When GeS (Pnma) is measured, the volume is 20.54 Å³/atom (diffraction). According to rev-vdW-DF2, orthorhombic GeS (Pnma) has a volume of 21 Å³ per atom.

As measured, unstrained La (Fm-3m) has a volume of 37.03 Å³/atom (diffraction). At the DFT (LDA) level, hexagonal close-packed La ((0001)-plane biaxial strain: +3%) shows a volume of 34 Å³ per atom.

At the PBE+U level, Eu2Co12Ni3Cd2 (R-3m) shows a volume of 14 Å³ per atom.

According to GFN1-xTB (tight binding), W<sub>2</sub>MoTaS<sub>8</sub> (P3m1) has a volume of 17 Å³ per atom.

At the MACE-MPA-0 (machine-learned potential) level, Pr<sub>2</sub>NiTiO<sub>6</sub> (Fm-3m) (under 4 GPa pressure) shows a volume of 12 Å³ per atom.

At the DFT-PBEsol level, HfZr<sub>3</sub>O<sub>8</sub> (Pm-3m) shows a volume of 11 Å³ per atom.

At the DFT (r2SCAN) level, ScAl<sub>3</sub>B<sub>2</sub>N<sub>6</sub> (Cm) shows a volume of 10 Å³ per atom.

At the DFT-PBEsol level, Mg<sub>3</sub>Si<sub>2</sub>GeSb<sub>6</sub> (P31m) shows a volume of 31 Å³ per atom.